KBS4O12Cl4 (Cc): theory against experiment

Volume: calculated: r2SCAN 18.94 Å³/atom | experiment: 18.45 Å³/atom (diffraction); 18.45 Å³/atom (diffraction)